DFT results

Formula & Space group & Case & experiment & Functional & Remark & Result \\
\hline
CdI2-type ZrSe$_{2}$ & - & - & - & rev-vdW-DF2 & - & formation enthalpy -1.4 eV per atom \\
Tl6TeO6 & R-3 & - & - & r2SCAN+U & - & calculated band-gap energy 2.1 eV \\
maximum microcline (KAlSi$_{3}$O$_{8}$) & - & (110) facet & - & r²SCAN & - & surface formation energy 1.1 J/m^2 \\
Sc$_{4}$SbTe$_{3}$ & Cmmm, orthorhombic & - & - & GGA-PBEsol & - & mean atomic volume 24 Å³ per atom \\
LaBi$_{2}$O$_{4}$Cl & P4/mmm, tetragonal & - & - & r2SCAN, harmonic & - & lowest Γ-point optical phonon frequency (r2SCAN, negative if imaginary) 52 cm-1; highest q = 0 phonon frequency from the analytic part of the r2SCAN dynamical matrix 517 cm-1; lowest cell-doubling phonon frequency (r2SCAN, negative if imaginary) 15 cm-1; frequency of the leading phonon instability in r²SCAN (negative, 0 if no mode is unstable) 0 cm-1; highest phonon frequency calculated with r2SCAN 551 cm-1; average phonon frequency (r2SCAN) 242 cm-1 \\
ZnNi$_{2}$O$_{4}$ & I4$_{1}$/a, tetragonal & - & - & r2SCAN+U & without scattering by spins & BTE-calculated LTC along the a axis at 300 K using r2SCAN+U 21.54 W/mK; κ$_{lat}$,b (300 K, BTE, r²SCAN+U) 21.54 W/mK; κ$_{L}$ along c at 300 K (r2SCAN+U, phonon BTE) 22.82 W/mK; maximum directional κ$_{L}$ at 300 K from the r2SCAN+U phonon Boltzmann transport equation 22.82 W/mK; average lattice thermal conductivity of the isotopically pure crystal at 300 K (BTE, r2SCAN+U) 22.55 W/mK \\
Sr4Zr3TiO12 & P4/mmm & - & - & r²SCAN & - & magnetic moment per atom 0.0 μB/atom \\
lacunar spinel GaV$_{4}$Se$_{8}$ & F$\bar{4}$3m, cubic & - & GaV4Se8 (rhombohedral lacunar spinel, R3m): saturation moment per atom = 0.06462 μB (single crystal, in a saturating field, SQUID magnetometry) & r²SCAN & - & maximum local magnetic moment 1.28 μB; saturation magnetization 0.22 T; absolute value of the spin polarization at E$_{F}$ 75 %; energy of the lowest non-ferromagnetic order relative to the ferromagnetic state 11 meV per magnetic atom \\
inverse perovskite Ba$_{3}$SiO & - & - & thermal conductivity = 1 W/(m K) (polycrystal, 87% dense, 300 K, less the electrons' part, laser flash) & Boltzmann equation in r2SCAN & - & fractional contribution of intermode tunnelling to κ$_{ph}$ at T = 300 K from the phonon Boltzmann equation in r2SCAN 19.54 %; κ$_{L}$,max/κ$_{L}$,min at 300 K (r2SCAN, BTE) 1.09; lattice thermal conductivity along the least conductive direction at 300 K (BTE, r2SCAN) 1.32 W/mK; ⟨Γ/ω⟩ (phonon BTE, r2SCAN, 300 K) 5.02 %; r2SCAN direction-averaged lattice thermal conductivity κ$_{L}$ at 300 K 1.38 W/mK \\
NaV$_{2}$O$_{4}$ & Pmmn, orthorhombic & - & - & r2SCAN+U with the gap of HSE06, with independent particles & - & imaginary part of the film's refractive index at 193 nm 0.60; thin-film refractive index (n) at λ = 193 nm 2.21 \\
YSbSe$_{3}$ & R3m, rhombohedral & - & - & r2SCAN+rVV10 & - & MFP below which phonons contribute 50% of κ$_{lat}$ at 300 K (r²SCAN, BTE) 34.8 nm; four-phonon contribution to the total scattering rate of heat-carrying phonons at 300 K (BTE, r2SCAN) 6.9 % \\
CsAg$_{6}$Cl$_{12}$ & R$\bar{3}$, rhombohedral & - & - & r²SCAN & - & attenuation length at a wavelength of 30.4 nm from time-dependent DFT 34.1 nm; attenuation length at a wavelength of 58.4 nm from time-dependent DFT 9.9 nm; TDDFT reflectance at 30.4 nm 0.42 %; TDDFT reflectance at 58.4 nm 8.7 %; optical penetration depth at 30.4 nm divided by that at 58.4 nm 3.4 \\
KPd2O3 & R-3m & - & - & HSE06 & - & calculated band-gap energy 2.0 eV \\
Ca$_{4}$Ni$_{2}$RuC$_{5}$ & C2/m, monoclinic & (201) facet & - & r²SCAN & - & E$_{vac}$ − E$_{F}$ 3.1 eV \\
Ni$_{2}$N & P4/mmm, tetragonal & - & - & r2SCAN+rVV10 & - & magnetic moment per atom 0.0 μB/atom \\
Hf$_{2}$O & P$\bar{3}$1m, trigonal & - & - & r²SCAN & - & mean atomic volume 15 Å³ per atom \\